AmOCl (P4/nmm): calculated and measured properties

Formation energy: experiment: -228 kcal/mol, or -3.3 eV/atom (formation enthalpy, 298 K); -227.6 kcal/mol, or -3.29 eV/atom (formation enthalpy, 298 K); -949.8 kJ/mol, or -3.281 eV/atom (formation enthalpy, 298.15 K, critically assessed value from equilibrium constants, gas-solid equilibrium); -949.8 kJ/mol, or -3.2813 eV/atom (formation enthalpy, 298 K) | calculated: DFT (PBEsol) -2.801 eV/atom; r2SCAN meta-GGA -2.974 eV/atom
Lattice constant c: experiment: 6.78 Å (tetragonal) | calculated: DFT (PBEsol) 6.682 Å
Lattice constant a: experiment: 4 Å | calculated: DFT (PBEsol) 3.946 Å
Density: experiment: 8.95 g/cm³ (X-ray diffraction) | calculated: r2SCAN meta-GGA 8.93 g/cm³; DFT (PBEsol) 9.402 g/cm³
Volume: experiment: 18.08 Å³/atom (diffraction) | calculated: HSE06 hybrid DFT 18.36 Å³/atom; r2SCAN meta-GGA 18.25 Å³/atom; DFT (PBEsol) 17.34 Å³/atom